DFT results

Experimentally, TaGe2 (P6222) has a volume of 15.79 Å³/atom (diffraction). We ran DFT (PBEsol) on TaGe2 (space group I4/mmm) and found that its average volume per atom is 15.9 Å^3/atom.